Computed values

- trigonal strontium cadmium silicide (SrCd$_2$Si$_2$) in #164: r2SCAN average volume per atom 25.4 Å³ per atom
- cubic hafnium cobalt silicide (HfCoSi) in #216, -1.5% (110) biaxial strain: PBEsol average volume per atom 15.4 Å³ per atom
- tetradymite-type Sb$_2$SeTe$_2$ in #166: r²SCAN+D3(BJ) average volume per atom 30.7 Å³ per atom [experiment: volume = 30.32 Å³/atom (302 K, diffraction)]
- Cu2GaAlO4 in P-3m1: PBEsol+D3 average volume per atom 10.4 Å³ per atom
- trigonal Cd$_4$S$_3$Te in #156, -1.2% (0001) biaxial strain: LDA average volume per atom 25.4 Å³ per atom
- rhombohedral magnesium cadmium tungsten oxide (MgCdW$_2$O$_6$) in #146: PET-OMAD-S (machine-learned potential) average volume per atom 11.3 Å³ per atom
- monoclinic GaSb$_3$Se$_2$Te$_4$ in #8: LDA (remark: doubtful: the cells may differ in a second way, such as a distortion that only some of them made, so their differences needn't come from the stated change) average volume per atom 27.8 Å³ per atom
- orthorhombic magnesium copper oxide (Mg$_2$CuO$_3$) in #71: PBEsol average volume per atom 10.0 Å³ per atom
- trigonal cadmium mercury beryllium telluride (CdHgBeTe$_3$) in #156, ε_[1$\bar{1}$00] = -0.75%, uniaxial: PBE average volume per atom 31.5 Å³ per atom
- tetragonal SrHfSb$_2$Te$_2$ in #99, -2.25% (100) biaxial strain: PBEsol average volume per atom 27.0 Å³ per atom
- B2 AlNi in #221: PET-MAD-S 1.6 (machine-learned potential) average volume per atom 11.7 Å³ per atom [experiment: volume = 11.96 Å³/atom (diffraction)]
- HgFI in P-4m2: PET-MAD-S 1.6+D3(BJ) (machine-learned potential) average volume per atom 26.7 Å³ per atom
- tetragonal tungsten titanium oxide (WTiO$_4$) in #119, +1% (001) biaxial strain: PBEsol+U average volume per atom 11.2 Å³ per atom
- rhombohedral magnesium zinc oxide (Mg$_2$Zn$_3$O$_5$) in #160, -1.5% (11$\bar{2}$0) biaxial strain: rigid-ion Morse (force field) average volume per atom 11.7 Å³ per atom
- orthorhombic niobium vanadium oxide (Nb$_3$VO$_8$) in #65, ε_[001] = +2.4%, uniaxial: PBEsol average volume per atom 11.3 Å³ per atom
- Ba2TiSnO6 in Amm2: rigid-ion Morse (force field) (remark: doubtful) average volume per atom 13.4 Å³ per atom
- trigonal Ga$_4$TeSe$_2$S in #156, +3% (0001) biaxial strain: PBE+D3(BJ) average volume per atom 26.0 Å³ per atom
- orthorhombic Ge$_3$Si$_{11}$ in #44, ε_[100] = +3%, uniaxial: r2SCAN average volume per atom 21.0 Å³ per atom
- HfZr3S8 in C2/m: r2SCAN average volume per atom 20.3 Å³ per atom
- trigonal Zn$_2$PCl in #156, +3% (0001) biaxial strain: PBEsol+D3(BJ) average volume per atom 21.3 Å³ per atom
- orthorhombic zirconium titanium vanadium oxide (ZrTi$_2$VO$_8$) in #35: PBE average volume per atom 11.1 Å³ per atom
- WMoO6 in P4/mmm: PET-OMAD-S (machine-learned potential) average volume per atom 13.7 Å³ per atom
- orthorhombic Ge$_3$Si$_5$ in #38, +3% (001) biaxial strain: CHGNet 0.3.0 (machine-learned potential) average volume per atom 22.0 Å³ per atom
- rhombohedral ZrSi$_3$CGe$_3$ in #160: PBE average volume per atom 19.0 Å³ per atom
- hexagonal InN: revTPSS average volume per atom 15.9 Å³ per atom [experiment: volume = 15.39 Å³/atom (diffraction)]
- AlB2-type YB2 in P6/mmm, -0.75% uniaxial strain along [1-100]: PBEsol average volume per atom 11.7 Å³ per atom [experiment: unstrained YB2 (P6/mmm): volume = 12.12 Å³/atom (diffraction)]
- Ni7Ge2Si2 in P3m1: SevenNet-l3i5 (machine-learned potential) average volume per atom 12.0 Å³ per atom
- La2Ta2O9 in C2/m: PBE average volume per atom 15.0 Å³ per atom
- monoclinic Ga$_4$PAsSb$_2$ in #8, +1.6% (001) biaxial strain: optB88-vdW average volume per atom 26.9 Å³ per atom
- trigonal Ge$_2$Ga$_2$Te$_5$ in #164, -1.2% (0001) biaxial strain: LDA average volume per atom 25.5 Å³ per atom
- cubic magnesium zinc oxide (Mg$_3$ZnO$_4$) in #221, pressure: 5 GPa: SevenNet-0 (machine-learned potential) average volume per atom 9.5 Å³ per atom
- GeSi7C8 in P3m1, -1% uniaxial strain along [0001]: rVV10 average volume per atom 10.7 Å³ per atom